First-principles data

rutile GeO₂ (at 7.5 GPa) was studied in HSE, where its theoretical minimum direct band gap equals 3.961 eV. In experiments on GeO2 (rutile, P42/mnm) at ambient pressure, the band gap is 4.6 eV.
Pb2ZrTiO6 (Pmm2) (+1.2% biaxial strain in the (010) plane) was studied in r2SCAN+rVV10, where its theoretical minimum direct band gap equals 2.791 eV.
Within GGA-PBEsol, MgZn₃O₄ (P3m1) (+1% strain applied along the [0001] axis) is found to have a theoretical minimum direct band gap of 1.084 eV. Experimentally, Mg0.25Zn0.75O (alloy, wurtzite, P63mc) has a band gap of 3.8 eV (film, 300 K, optical absorption).
Within HSE06@PBE, MgSnO₂ (Imma) is found to have a theoretical minimum direct band gap of 2.611 eV.